Pd₂Au₂Bi (P4/mbm)
functional: HSE06
computed E_g: 0.0 eV

Zr8Bi (I4/mmm), (001) surface, 4.2 Å film
functional: r²SCAN+SOC
remark: doubtful: it includes the strain energy of another functional's geometry
surface energy γ: 1.4 J m-2

Ti₈Si₂C₃N₃ (P-3m1)
functional: HSE06
enthalpy of formation: -1.3 eV/atom

In₅Ge, (010) surface slab, approx. thickness 8 Å, Al instead of the outermost In
functional: r²SCAN
density of states N(E) averaged over approximately E_F ± 0.2 eV: 0.488 states/eV per atom

CuBi₃O₆ (P2/m)
functional: HSE06
computed E_g: 1.4 eV

RbLiBr₂ (Immm), neutral lithium self-interstitial (Liᵢ), 40-atom supercell, elemental reference states
functional: PBEsol
remark: doubtful
defect formation energy: 1.0 eV

strontium orthostannate (P4₂/ncm), gold-on-tin substitution (AuSn), 1 in every 4 substituted
functional: HSE06
remark: doubtful
computed width of the largest electronic gap close to E_F: 0.951 eV
computed energy separation between the highest filled and lowest empty states: 0.951 eV
cell spin magnetic moment: 1 Bohr magnetons
experimental value: undoped Sr2SnO4 (Cmce): optical gap = 4.6 eV (roughly, at an unstated temperature, by optical absorption)

MoCo₃ (Pmmn)
functional: PBEsol
magnetic moment: 0.3 μ_B/atom

Ti₃Ga, (111) surface slab, approximately 9 Å thick
functional: PBEsol
cell length a: 5.617 Å
average distance from each atom to its closest neighbor: 2.734 Å
vertical height h between the lowest and highest atoms: 6.997 Å

BaMnP (P4/nmm)
functional: PBEsol
density of states N(E) averaged over approximately E_F ± 0.4 eV: 0.783 states/eV per atom
spin polarisation near the Fermi level: -24.68 %
largest local spin magnetic moment μ_spin: 1.512 Bohr magnetons

SrCa₃Mg (Pm-3m), zinc-on-magnesium substitution (ZnMg), 1 in every 6 substituted
functional: HSE06
density of states N(E) averaged over approximately E_F ± 0.4 eV: 0.836 states/eV per atom

Sr₆RhSb₂ (P-62m)
functional: PBEsol
lowest zone-center optical phonon frequency (negative if imaginary): 59.61 cm-1

chalcopyrite silver indium selenide
functional: HSE06
computed width of the largest electronic gap close to E_F: 0.921 eV
computed energy separation between the highest filled and lowest empty states: 0.921 eV
experimental value: band gap = 1.23 eV (approximate value)

FrTl₂Cl₃ (I4/mmm)
functional: mBEEF
remark: doubtful: it includes the strain energy of another functional's geometry
enthalpy of formation: -1.5 eV/atom

Ga₄AlAs₂Sb₃ (Cm), tin-on-antimony substitution (SnSb) (site 3 of 3), 1 in every 9 substituted
functional: r²SCAN
substitution energy E_sub: 1.0 eV

Ca₂YZn₃, (110) surface slab, approx. thickness 8 Å, Ba instead of the outermost Ca
functional: HSE06
remark: doubtful
density of states N(E) averaged over approximately E_F ± 0.2 eV: 0.586 states/eV per atom

SrMg₂YAu₄ (R-3m), neutral vacant magnesium site (VMg), 32 atoms per supercell
functional: PBEsol
density of states N(E) averaged over approximately E_F ± 0.4 eV: 0.507 states/eV per atom

TaNbMo₂ (P4/mmm), tungsten-on-tantalum substitution (WTa), 1 in every 8 substituted
functional: r²SCAN
cell length a: 3.213 Å
c lattice constant: 6.433 Å
average bond length at the dopant site (8 nearest neighbors): 2.761 Å
lattice volume change on a per-atom basis: -0.311 %

BaPtGa2 (R-3m), (11-20) surface, 4.3 Å film
functional: HISS+SOC
computed E_g: 0.0 eV

Sc₃Zr₃MnBi₂ (P-62m)
functional: MACE-MPA-0 (machine-learned potential)
G_Hill: 36.96 GPa
VRH Young's modulus: 92.84 GPa
elastic constant C11: 113.1 GPa
elastic constant C12: 43.35 GPa
elastic constant C13: 41.82 GPa
elastic constant C33: 92.77 GPa

YFePdSi₂ (100) (I-4m2), 5.9 Å thin film
functional: r²SCAN
remark: doubtful: it includes the strain energy of another functional's geometry
surface energy γ: 1.8 J m-2

SrZn5 (P6/mmm), K substituting for Sr, 1 in 6
functional: SOGGA
density of states N(E) averaged over approximately E_F ± 0.4 eV: 0.390 states/eV per atom

scheelite-type scandium vanadate, palladium-on-vanadium substitution (Pd_V), 1 in every 4 substituted
functional: r²SCAN
c lattice constant: 10.50 Å
average bond length at the dopant site (4 nearest neighbors): 1.924 Å
lattice volume change on a per-atom basis: -0.016 %

InAlBP₃ (11-20) (P3m1), 7.4 Å thin film
functional: rMS-RPBEl
remark: doubtful: it includes the strain energy of another functional's geometry
surface energy γ: 0.3 J m-2